According to PET-OMat-S (machine-learned potential), PtNi3Al4 (space group R3) (remark: without LO-TO splitting) has a top optical phonon of 382 cm⁻¹. According to PBE, ordered Ga0.5Al0.5P (space group R3m) (remark: without LO-TO splitting) has a top optical phonon of 426 cm⁻¹. At the PET-OMat-S (machine-learned potential) level, Li18Ga5Si3 (space group P3m1) (remark: without LO-TO splitting) shows a top optical phonon of 433 cm⁻¹. According to PBE, a 2D sheet of tungsten disulfide (in the WSe2 lattice) (remark: without LO-TO splitting) has a top optical phonon of 399 cm⁻¹. According to r2SCAN, Cu3Au-type ZrIr3 (+1% (001) biaxial strain) (remark: doubtful: differences from other cells or methods may come from unequal k-meshes, smearings or other settings; without LO-TO splitting) has a top optical phonon of 203 cm⁻¹. According to PET-OMAD-S (machine-learned potential), In4Ga2N3As3 (space group Cm) (remark: without LO-TO splitting) has a top optical phonon of 512 cm⁻¹. According to PBE, cinnabar-type mercury telluride (+2% (0001) biaxial strain) (remark: without LO-TO splitting) has a top optical phonon of 172 cm⁻¹. Experiment gives HgTe (zinc blende, F-43m) a highest zone-centre phonon of 116 cm⁻¹ (film, 1.5 K, resonant Raman scattering). At the SevenNet-0 (machine-learned potential) level, Al2 Bi1 Lu1 O6 (space group R32) (remark: without LO-TO splitting) shows a top optical phonon of 730 cm⁻¹. According to PBEsol, Cd1 Hg1 Se1 Te1 (space group P3m1) (remark: without LO-TO splitting) has a top optical phonon of 174 cm⁻¹. According to LDA, ordered InP0.6As0.4 (space group I-4m2) (remark: without LO-TO splitting) has a top optical phonon of 327 cm⁻¹. According to PBE, ordered Mg0.5Zn0.5O (space group P3m1) (+2% equibiaxial strain in (0001), other strain components zero) (remark: without LO-TO splitting) has a top optical phonon of 492 cm⁻¹. At the PBEsol level, InAlAsSb (space group P3m1) (+1.5% biaxial strain in the (10-10) plane, other dimensions held) (remark: without LO-TO splitting) shows a top optical phonon of 327 cm⁻¹. At the PBEsol level, ordered Sn0.5Si0.5O2 (space group Cmmm) (-1% (001) biaxial strain) (remark: without LO-TO splitting) shows a top optical phonon of 848 cm⁻¹. According to PET-OMat-S+D3(BJ) (machine-learned potential), Al1 As1 Ga1 Sb1 (space group R3m) ([0001], [1-100] shear strain component = +6.75%) (remark: without LO-TO splitting) has a top optical phonon of 360 cm⁻¹. At the MACE-MPA-0 (machine-learned potential) level, In2AlSb3 (space group Imm2) (on the lattice of Ga2AlSb3) (remark: without LO-TO splitting) shows a top optical phonon of 345 cm⁻¹. At the PBE level, ZrO2 (space group Pca21) (remark: without LO-TO splitting) shows a top optical phonon of 698 cm⁻¹. Experimentally, ZrO2 (monoclinic, P21/c) has a highest zone-centre phonon of 757 cm⁻¹ (highest Raman-active mode, Raman spectroscopy). According to PET-MAD-S 1.6 (machine-learned potential), ordered Ge0.875Si0.125 (space group P3m1) (remark: without LO-TO splitting) has a top optical phonon of 389 cm⁻¹. According to LDA, Br5 Cs1 Pb1 Sn1 (space group Fmmm) (remark: without LO-TO splitting) has a top optical phonon of 157 cm⁻¹. At the PET-OMAD-S (machine-learned potential) level, niobium phosphide (space group P-6m2) (+1% (0001) biaxial strain) (remark: without LO-TO splitting) shows a top optical phonon of 360 cm⁻¹. Experimentally, unstrained NbP (non-centrosymmetric body-centred tetragonal (NbAs type), I41md) has a highest zone-centre phonon of 389.2 cm⁻¹ (single crystal, 300 K, polarized micro-Raman). According to PET-OMat-S (machine-learned potential), titanium monosilicide (space group Cmmm) (+1.5% axial strain along [001] at fixed cross-section) (remark: without LO-TO splitting) has a top optical phonon of 352 cm⁻¹. At the PBEsol level, C3 Si1 V4 (space group P6_3/mmc) (remark: without LO-TO splitting) shows a top optical phonon of 725 cm⁻¹. According to r2SCAN, Ga1 In1 O6 Sc2 (space group R3) (+3% axial strain along [1-100] at fixed cross-section) (remark: without LO-TO splitting) has a top optical phonon of 621 cm⁻¹. At the PBE level, F3 Li1 Na2 (space group P-3m1) (-1% (0001) biaxial strain) (remark: without LO-TO splitting) shows a top optical phonon of 483 cm⁻¹. According to PBE, h-scandium nitride (remark: without LO-TO splitting) has a top optical phonon of 497 cm⁻¹. As measured, ScN (Fm-3m) has a highest zone-centre phonon of 340.7 cm⁻¹ (film, spectroscopic ellipsometry). According to SevenNet-l3i5 (machine-learned potential), NaO3 (space group I4/mcm) (remark: without LO-TO splitting) has a top optical phonon of 1080 cm⁻¹. At the revPBE+D3 level, w-boron nitride (space group P6_3mc) (+1.2% (0001) biaxial strain) (remark: without LO-TO splitting) shows a top optical phonon of 1114 cm⁻¹. When unstrained BN (hexagonal, AA' stacking, P63/mmc) is measured, the highest zone-centre phonon is 1366 cm⁻¹ (Raman spectroscopy). According to PBE, Al2SbAs (space group R3m) (-0.8% biaxial strain in the (0001) plane) (remark: without LO-TO splitting) has a top optical phonon of 349 cm⁻¹. According to GFN1-xTB (tight binding), Ti2S3Se (space group P3m1) (remark: doubtful: it relaxed to a cell whose proportions differ from the given one's by over 8%; without LO-TO splitting) has a top optical phonon of 344 cm⁻¹. According to r2SCAN, Cd2 Hg1 S3 (space group I-4m2) (-1% (001) biaxial strain) (remark: without LO-TO splitting) has a top optical phonon of 287 cm⁻¹. According to r2SCAN, luzonite Ga0.75Al0.25As (2 GPa) (remark: without LO-TO splitting) has a top optical phonon of 372 cm⁻¹. According to MACE-MPA-0 (machine-learned potential), O6 Sn1 Sr2 Zr1 (space group I4/m) (remark: without LO-TO splitting) has a top optical phonon of 728 cm⁻¹. According to PBE, hexagonal hafnium diboride (remark: without LO-TO splitting) has a top optical phonon of 800 cm⁻¹.